First-principles data

r²SCAN run on NaPb₂GdTe₄ (I4/mmm) finished: site magnetic moment (max.) = 7.04 μ_B, saturation magnetization = 0.00 T, energy advantage of parallel spin alignment over the best alternative arrangement = -5 meV per magnetic atom
r²SCAN run on TiMnP (Pnma) finished: ρ_calc = 5.73 g/cc, atomization energy per atom = 4.83 eV atom⁻¹, DOS at EF = 0.21 per eV per atom
r²SCAN+U run on Ra2TiReO6 (Cmm2) finished: volume per atom = 13.5 Å³ per atom
r²SCAN run on O3-type sodium chromite finished: current spin polarization along the optimal direction = 0.0 %, largest altermagnetic band splitting = 0.00 eV, average altermagnetic spin splitting = 0.000 eV
r²SCAN+U run on NaMnVO₄ (C2/c) finished: volume per atom = 13.1 Å³ per atom; vs expt.: NaMnVO4 (Pnma): volume = 12.49 Å³/atom (293 K, diffraction)
GGA-PBEsol run on Li₂Ba₆Cd₂S₉ (P3m1) finished: volume per atom = 27.5 Å³ per atom
r²SCAN run on VMnFe₃Al₃ (P4/nmm) finished: ρ_calc = 6.21 g/cc, atomization energy per atom = 4.32 eV atom⁻¹, DOS at EF = 0.252 per eV per atom
r²SCAN run on lithium strontium vanadate (LiSrVO₄) (Fdd2) finished: calculated bandgap = 3.89 eV
r²SCAN run on Zr₂Ir₂Sn (Immm) finished: modulus of rigidity = 31 GPa, E-modulus = 87 GPa
r²SCAN run on BaSrPb (F4̄3m) finished: total magnetic moment per atom = 0.00 μB/atom
a learned potential, quasi-harmonic to first order, on a structure that the potential relaxed and DFT didn't run on Cr₃Ir₄O₁₄ (P4₂/mnm) finished: αL (directional avg., 300 K, ML potential) = 3.8 ppm/K, mean linear thermal expansion coefficient from 300 to 1000 K predicted by a machine-learning potential = 5.4 ppm/K, thermodynamic Grüneisen parameter at 300 K computed with a machine-learned interatomic potential = 1.02, thermal pressure coefficient αK_T at 300 K (MLIP) = 2.91 MPa/K, linear thermal expansion coefficient along the a axis at 300 K from a machine-learning potential = 4.5 ppm/K, b-axis CTE at 300 K (ML potential) = 4.5 ppm/K
r²SCAN run on Li₂Lu₂ON₂ (R3̄m) finished: heat of formation = -1.92 eV atom⁻¹
r²SCAN+rVV10 run on calcium carbonate (CaCO₃) (P1̄), non-spin-polarized finished: heat of formation = -2.47 eV atom⁻¹; vs expt.: CaCO3 (R-3c): formation enthalpy = -1206.9 kJ/mol (298 K)
HSE06 with spin-orbit coupling run on famatinite-type Cu₃SbSe₄ finished: HSE06 band gap reduction due to spin-orbit coupling = 0.00 eV
r²SCAN+rVV10 run on Ca3LaBi3 (R3c) finished: volume per atom = 32.5 Å³ per atom
r²SCAN run on Li₃BiF₆ (Pmn2₁) finished: heat of formation = -2.91 eV atom⁻¹
r²SCAN+rVV10 run on KAs4O6(N3) (P6/mmm) finished: calculated direct gap Eg^dir = 3.68 eV
HSEsol run on RbNaPbTe₂ (I4̄m2) finished: calculated bandgap = 0.81 eV
r²SCAN run on NiPtSe₂ (P4₂/m) finished: heat of formation = -0.31 eV atom⁻¹
r²SCAN+rVV10 run on CsRuCu₃As₂ (Pnma) finished: total magnetic moment per atom = 0.00 μB/atom
GGA-PBE run on Hf₅OsSb₂ (I4/mcm) finished: volume per atom = 21.4 Å³ per atom
r²SCAN run on RbMgAs (P4/nmm) finished: volume per atom = 28.7 Å³ per atom
r²SCAN+U+rVV10 run on CoPtI6 (R-3) finished: site magnetic moment (max.) = 2.57 μ_B, saturation magnetization = 0.00 T, energy advantage of parallel spin alignment over the best alternative arrangement = -4 meV per magnetic atom
GGA-PBE run on Li₂PdBi (F4̄3m) finished: total magnetic moment per atom = 0.00 μB/atom
GGA-PBE run on Ni₅Ta₂S₁₀ (P2/m) finished: volume per atom = 21.1 Å³ per atom
RPBE run on tetragonal RbCrF3 perovskite (I4/mcm), compare: mixture finished: GGA-RPBE atomic volume = 18.18 Å³ per atom, formation energy computed using the RPBE functional = -2.438 eV atom⁻¹, RPBE max. site moment = 3.02 μ_B
r²SCAN run on Al₃BO₆ (P1̄) finished: calculated direct gap Eg^dir = 6.71 eV
GGA-PBEsol run on CoMn₄S₈ (C2/m) finished: heat of formation = -0.65 eV atom⁻¹
r²SCAN run on SrBi₂O₆ (P3̄1m) finished: heat of formation = -1.49 eV atom⁻¹
GGA-PBE run on MnFeAlB₂ (Amm2) finished: total magnetic moment per atom = 0.00 μB/atom
r²SCAN run on Ta₅Co₂B₁₂ (Immm) finished: heat of formation = -0.61 eV atom⁻¹
HSE06 run on CsSbSe₂ (C2/c) finished: calculated direct gap Eg^dir = 2.22 eV